[PBEsol] Ga4SbAs3 [P-43m]: B_0 = 64 GPa
[vdW-DF-cx] PtTe2 (platinum ditelluride) [P-3m1] (remark: without LO-TO splitting): highest-frequency Γ mode without LO–TO splitting = 167 cm^-1
[GFN1-xTB (tight binding)] W3MoS3Se5 [P3m1], -2% uniaxial strain parallel to [11-20]: theoretical E_g (direct) = 0.958 eV
[PET-MAD-S 1.6 (machine-learned potential)] LaB12Pb [P4/mmm], under biaxial strain of +2% in the (001) plane: volume = 10.8 Å3/atom
[HSEsol] RuGa2 [Fddd]: theoretical E_g (direct) = 1.490 eV
[PBEsol] ThCu2H2 [P6/mmm]: heat of formation = -0.31 eV per atom
[r2SCAN] sillimanite (Al2SiO5) [Pnma], under biaxial strain of -0.8% in the (100) plane: electron effective mass = 0.43 m_e
[PBEsol] KFeF3 (potassium iron(II) fluoride) [P4/mmm]: volume = 13.7 Å3/atom; vs measured: KFeF3 (Pm-3m): volume 13.98 Å³/atom (diffraction)
[PBEsol] ZrPtS2Te2, free-standing 2D crystal: theoretical VBM–CBM gap = 0.00 eV
[rev-vdW-DF2] FeCoNi2 [Pmmm] (remark: not the ground state; doubtful: it includes the strain energy of another functional's geometry): heat of formation = 0.09 eV per atom
[PET-MAD-S 1.6 (machine-learned potential)] chalcopyrite silver gallium selenide: B_0 = 53 GPa; vs measured: bulk modulus 59.8 GPa (chalcopyrite)
[GFN1-xTB (tight binding)] corundum-type titanium(III) oxide [R-3c], under biaxial strain of +0.5% in the (10-10) plane: D(E) averaged from about 0.2 eV below to about 0.2 eV above E_F = 1.821 states/eV per atom, strain energy per atom = 0.504 meV/atom, half-trace of the in-plane stress tensor (compression negative) = 1.067 GPa
[MACE-MPA-0 (machine-learned potential)] ZrPtSi [Pnma], under biaxial strain of -1.5% in the (001) plane (remark: without LO-TO splitting): highest-frequency Γ mode without LO–TO splitting = 347 cm^-1
[PBEsol] TaNbSi2 [R-3m], at 20 GPa: volume = 15.0 Å3/atom
[PBEsol] Ag2TaNbO6 [R3], under biaxial strain of +2.4% in the (11-20) plane (remark: doubtful): directionally averaged hole effective mass (harmonic mean) = 1.624 m_e
[PBE] diamond-cubic Ge [Fd-3m] (remark: without LO-TO splitting): highest-frequency Γ mode without LO–TO splitting = 275 cm^-1; vs measured: highest zone-centre phonon 300.7 cm⁻¹ (diamond, single crystal, 298 K, Raman scattering)
[MACE-MPA-0 (machine-learned potential)] BaSnS2 [P21/c], +1% uniaxial strain parallel to [010]: volume = 30.8 Å3/atom; vs measured: unstrained BaSnS2 (P21/c): volume 28.57 Å³/atom (diffraction)
[LDA] InAgO [P4/mmm]: theoretical VBM–CBM gap = 0.00 eV
[PBE+D3(BJ)] Nb3Se2Te4 [P3m1]: theoretical density = 7.380 g/cm^3, mean nearest-neighbour (NN) spacing = 2.704 Å, lattice constant a = 3.555 Å, lattice parameter c = 19.47 Å, mean bond length between the Nb site and its 6 nearest neighbours = 2.727 Å
[r2SCAN+rVV10] ZrSn3S8 [P-3m1]: theoretical E_g (direct) = 1.759 eV
[GFN1-xTB (tight binding)] Ti3V3C2N4 [C2/m], under biaxial strain of +2.4% in the (001) plane: strain energy per atom = 13.40 meV/atom, half-trace of the in-plane stress tensor (compression negative) = 9.372 GPa
[PBEsol] LaScNb2O8 [I-4], +3% uniaxial strain along [001]: lattice constant a = 5.153 Å, lattice parameter c = 11.24 Å, theoretical density = 5.536 g/cm^3, mean nearest-neighbour (NN) spacing = 1.946 Å, shortest Nb–neighbor distance in the first coordination shell = 1.871 Å, longest center-to-vertex distance in the Nb coordination polyhedron = 1.875 Å
[PBE] cubic lanthanum aluminate [Pm-3m], under biaxial strain of +1% in the (001) plane: theoretical density = 6.330 g/cm^3, mean nearest-neighbour (NN) spacing = 2.067 Å, shortest Al–neighbor distance in the first coordination shell = 1.892 Å, longest center-to-vertex distance in the Al coordination polyhedron = 1.925 Å, out-of-plane strain normal to (001) = -0.729 %; vs measured: unstrained LaAlO3 (rhombohedral perovskite, R-3c): density 6.51 g/cm³
[PBE] Pd3Cd3Sb2 [Pm]: volume = 20.8 Å3/atom
[CHGNet 0.3.0 (machine-learned potential)] B1 zinc oxide: volume = 10.2 Å3/atom; vs measured: ZnO (P63mc): volume 11.80 Å³/atom (diffraction)
[SevenNet-l3i5 (machine-learned potential)] Cs2FeGaS4 [C2], under biaxial strain of -1.5% in the (001) plane: volume = 31.4 Å3/atom
[LDA] Pb2SSe [P-3m1]: theoretical VBM–CBM gap = 1.02 eV; vs measured: PbS0.5Se0.5 (alloy, Fm-3m): band gap 0.33 eV (300 K)
[PET-OMAD-S (machine-learned potential)] Ti3AlC2 (titanium aluminum carbide 312) [P63/mmc], under biaxial strain of -3% in the (0001) plane: volume = 11.9 Å3/atom
[PBEsol] WMoSe4, free-standing 2D crystal, in-plane ε_xx = ε_yy = +2%: valence band maximum below the vacuum level = 5.35 eV
[CHGNet 0.3.0 (machine-learned potential)] MgIn [P-6m2] (remark: without LO-TO splitting): highest-frequency Γ mode without LO–TO splitting = 119 cm^-1
[SevenNet-l3i5 (machine-learned potential)] LaYMn2O6 [P-3m1] (remark: without LO-TO splitting): highest-frequency Γ mode without LO–TO splitting = 728 cm^-1
[LDA] rock salt silver bromide [Fm-3m]: volume = 21.6 Å3/atom; vs measured: volume 24.04 Å³/atom (diffraction)